First-principles data

crystal; space group; case; method; remark; result; measured
BaSr3Pd; I4mm, tetragonal; -; r2SCAN; doubtful; "resistivity from phonons at 300 K (in the basal plane) 61.55 μΩ cm; resistivity from phonons at 300 K (along c) 45.15 μΩ cm; electron-phonon coupling constant λ 0.147; electrons' mean free path at 300 K 10.89 nm"; -
Cd2YAsO6; R3; -; vdW-DF-cx; -; volume 12.3 Å³ per atom; -
NbTiSi; P-62m; -; PBEsol; -; computed band gap 0.00 eV; -
Ti3Rh; Fm-3m, cubic; -; PBEsol; not the ground state; lowest optical phonon at the zone centre (negative if imaginary) 188.6 cm⁻¹; -
RbSc2Cl7; Cmmm, orthorhombic; +1.5% biaxial strain in the (001) plane; evGW@r²SCAN; -; computed band gap 6.61 eV; -
V2Pd; P4/nmm, tetragonal; at 4 GPa; SCAN; -; density of states within about 0.2 eV of the Fermi level 0.854 states/eV per atom; -
La4CuGa; P4/mmm, tetragonal; -; HSE03; doubtful: it relaxed to a cell whose proportions differ from the given one's by over 8%; computed band gap 0.00 eV; -
CrSiTe3; R-3; +1.6% uniaxial strain along [1-100]; PET-OMat-S+D3(BJ) (machine-learned potential); without LO-TO splitting; highest zone-center phonon 499 cm⁻¹; unstrained CrSiTe3 (R-3): highest zone-centre phonon 518.4 cm⁻¹ (single crystal, high-resolution Raman)
Sr2PtAl; Amm2, orthorhombic; -; BEEF-vdW; -; "density of states within about 0.2 eV of the Fermi level 0.661 states/eV per atom; mean Fermi velocity 4.192 10⁵ m/s"; -
Hf2TaSe3Te3; P3m1, trigonal; -; r²SCAN+D3(BJ); -; lowest optical phonon at the zone centre (negative if imaginary) 17.80 cm⁻¹; -
BiSbSTeSe; Cm, monoclinic; +1% biaxial strain in the (100) plane; vdW-DF; -; "energy relative to the unstrained cell 1.265 meV/atom; mean in-plane stress, positive in tension 0.563 GPa"; -
Ag4TiTe4; I-42m, tetragonal; -; PET-OMAD-S+D3(BJ) (machine-learned potential); without LO-TO splitting; highest zone-center phonon 252 cm⁻¹; -
ZnRh2In; Fm-3m, cubic; -; PBEsol; -; formation energy -0.43 eV per atom; -
Zr2InN; R-3m; -; SCAN; -; "density of states within about 0.2 eV of the Fermi level 0.435 states/eV per atom; mean Fermi velocity 4.138 10⁵ m/s"; -
CdBe2STe2; C222, orthorhombic; -; HISS; -; computed band gap 1.13 eV; -
Ba2CdTe2F2; P-4m2, tetragonal; -; LAK; doubtful: it includes the strain energy of another functional's geometry; formation energy -2.58 eV per atom; -
ScRhCuAu; Pmmm, orthorhombic; -; r²SCAN+SOC; -; density of states within about 0.2 eV of the Fermi level 0.136 states/eV per atom; -
PdPtH6; R-3, rhombohedral; -0.8% biaxial strain in the (10-10) plane; r2SCAN; -; computed band gap 0.00 eV; -
HgZn4Se2Te3; R3m, rhombohedral; +2.4% uniaxial strain along [11-20], other dimensions held; LDA; -; computed band gap 0.00 eV; -
B2AsSb; P-4m2, tetragonal; +4.5% shear strain between [100] and [001]; PET-OMat-S (machine-learned potential); -; "energy relative to the unstrained cell 11.25 meV/atom; shear stress 4.861 GPa"; -
Ru2GeSi; Fm-3m, cubic; -; MACE-MPA-0 (machine-learned potential); -; "longitudinal speed of sound in a polycrystal 6.641 km/s; transverse speed of sound in a polycrystal 3.202 km/s; elastic Debye temperature 452.9 K"; -
Ga3P2Sb; I-4m2, tetragonal; -; r2SCAN; -; computed band gap 0.81 eV; Ga3P2Sb (alloy, F-43m): band gap 1.7 eV (film, spectroscopic ellipsometry)
LaMnFePb2; I-4m2; -; HSE06; "not the ground state; without LO-TO splitting"; highest zone-center phonon 175 cm⁻¹; -
TaRu3Ge2; P4/mmm; +1.6% uniaxial strain along [001]; PET-OMat-S (machine-learned potential); without LO-TO splitting; highest zone-center phonon 246 cm⁻¹; -